Formula; Symmetry; System; Method; Remark; Magnetic moment [Bohr magnetons per atom]; experimental value
SmAgGa3; I-4m2; lattice fixed to that of SmCuGa3; PBE; -; 1.2; -
TaMoCo6; P4/mmm; (001) plane strained biaxially by +3%; PBE; doubtful; 0.3; -
Ru3Ir2Co; P-3m1; uniaxially strained by +0.75% along [0001]; PW91; -; 0.2; -
Co2Si; Fm-3m; spins alternating (111) planes; PBE; -; 0.0; -
Mn2S3 (manganese(III) sulfide); R-3c; -; rSCAN; not the ground state; 1.6; -
Mn2SbP2; P6_3/mmc; -; vdW-DF2; -; 0.8; -
rock salt neodymium monosulfide; -; -; HSE06; -; 1.6; -
Pb2TiTaO6; P4/mmm; uniaxially strained by +1.6% along [110]; PBEsol; doubtful; 0.0; -
MnCdSn2O6; R3; -; PBEsol; -; 0.5; -
CuTlO2; R-3m; 6 GPa; LAK; -; 0.5; -
Ag2NiF5; C2/c; -; r2SCAN; -; 0.0; -
CoPt3Ni2; P2/m; -; r2SCAN; -; 0.8; -
VNbSe4; P-6m2; (0001) plane strained biaxially by -0.8%; LDA; -; 0.1; -
CoPtPdAg; Pmmm; -; LDA (VWN); -; 0.6; -
LaMn2Si2; I4/mmm; uniaxially strained by +3% along [110]; PBE; -; 0.7; LaMn2Si2 (I4/mmm): net moment = 0.688 μB/atom (give or take 0.08, the ferromagnetic component of a canted order, at 3 K, by neutron diffraction, on a powder)
Mg2RuMnO6; P2_1/c; -; PBE+U; -; 0.1; -
Mn3SnP; R-3m; -; r2SCAN; -; 0.0; -
Y4MnCuTi2O12; P-1; -; PBE; -; 0.2; -
La2TiFeO6; Amm2; -; r2SCAN; -; 0.4; -
EuTa2O6; P4/mmm; -; PBE; -; 0.8; -
Mo3CrN4; C2/m; uniaxially strained by +1.5% along [0001], zero transverse strain; HSE06; -; 0.0; -
Sr2NiMoO6 (strontium nickel molybdate); Fm-3m; 4.5 GPa; PBEsol+U; -; 0.2; -
HfCo2Cu; P3m1; lattice fixed to that of TiCo2Cu; PBE; -; 0.8; -
CdCrF4; I4/mcm; -; LDA+U; -; 0.7; -
CsVF5; Pmc2_1; -; PBE+U; -; 0.0; -
VPtTe4; P2/m; uniaxially strained by +0.75% along [001]; LDA; -; 0.3; -
NiZn; R-3m; lattice fixed to that of CuZn; PBE; -; 0.0; -
IrCoAl2; P4/mmm; uniaxially strained by +2.4% along [100]; PBE; -; 0.1; -
Fe9Pt2Ni; P4/mmm; -; PBE; -; 2.2; -
YBaCuFeO5; P4mm; (001) plane strained biaxially by -1.2%; PBEsol; -; 0.5; -
CsFeS2; Immm; +1.5% uniaxial strain along [010], other dimensions held; r2SCAN; -; 0.0; -
CrFeBr6; -; free-standing 2D crystal; rSCAN; not the ground state; 1.0; -